DFT results

Calculations on rhombohedral Ga3BAs4 (space group R3m, no. 160) (in the Ga3BP4 lattice) with optB88-vdW (remark: doubtful: the gap is so narrow that the bands may be crossed or inverted) yield a calculated E_g^dir of 0.131 eV.

With mBJ, we obtain for Mg2AgGaTe4 (space group I-42m) a calculated E_g^dir of 2.089 eV.

With HSE06, we obtain for wurtzite boron monophosphide (-3.6% uniaxial deformation along [0001], cell otherwise fixed) a calculated E_g^dir of 3.452 eV. Experimentally, BP (F-43m) has a smallest direct gap of 4.25 eV (film, photo- and electroreflectance).

Calculations on monoclinic Sr2La2O2S3 (space group C2/m, no. 12) with HSE06 yield a calculated E_g^dir of 3.368 eV.

With revM06, we obtain for monoclinic SnGe5S2Te4 (space group Cm, no. 8) a calculated E_g^dir of 1.962 eV.

With MN15, we obtain for tetragonal SrAl2Te4 (space group P4/nbm, no. 125) (under biaxial strain of -3% in the (110) plane, other dimensions fixed) a calculated E_g^dir of 3.323 eV.

Calculations on tetragonal strontium aluminum niobate (space group I4/m, no. 87) with DD-r2SCANH+SOC yield a calculated E_g^dir of 5.518 eV.

With DSH, we obtain for orthorhombic SrMg2O3 (space group Immm, no. 71) a calculated E_g^dir of 6.492 eV.